Simulation summary

r2SCAN meta-GGA gives Rh2BiSbS2 (No. 4) (4:4 superlattice) a volume of 19.2 Å³ per atom.

WC predicts that ScInTe2 (P-3m1) (1 + 1 superlattice) has a volume of 29.5 Å³ per atom.

r2SCAN meta-GGA gives the V-Cr compound VCr2 (No. 139) a volume of 11.8 Å³ per atom.

r2SCAN meta-GGA predicts that copper indium bromide (CuInBr4) (No. 82) has a volume of 31.7 Å³ per atom.

r2SCAN meta-GGA gives the Li-Cu-In compound LiCu4In (No. 216) a volume of 13.9 Å³ per atom.

DFT (PBEsol) predicts that NaAgCd2In2S6 (No. 6) (1:1 superlattice) has a volume of 25.0 Å³ per atom.

DFT (PBEsol) predicts that Cd3Zn3SeSTe4 (No. 6) (1:1 superlattice) has a volume of 28.3 Å³ per atom.

HSE06 hybrid DFT predicts that indium bismuth telluride (InBiTe2) (No. 166) has a volume of 33.6 Å³ per atom.

DFT-LDA gives Ba2CPNIBr (Cm) (1 + 1 superlattice) a volume of 30.4 Å³ per atom.

DFT (PBEsol) gives yttrium silver oxide (YAgO2) (No. 194) a volume of 16.2 Å³ per atom.

SOGGA predicts that Ge2AsP (Amm2) (3 + 3 superlattice) has a volume of 18.3 Å³ per atom.

DFT (PBEsol) gives In2SeS (No. 129) (4:4 superlattice) a volume of 23.3 Å³ per atom.

DFT (PBEsol) predicts that the Zr-Pd-Zn compound ZrPd2Zn (No. 194) has a volume of 16.6 Å³ per atom.

HSE06 hybrid DFT gives rock salt NbC (No. 225) a volume of 11.0 Å³ per atom. Experiment gives it a volume of 11.16 Å³/atom (diffraction).

r2SCAN meta-GGA gives Y2TaNbO8 (P2/c) (2 + 2 superlattice) a volume of 12.3 Å³ per atom.

CHGNet 0.3.0 (machine-learned potential) gives InCrFBrCl (Pmmm) (1 + 1 superlattice) (remark: doubtful: it relaxed to a cell whose proportions differ from the given one's by over 8%) a volume of 24.7 Å³ per atom.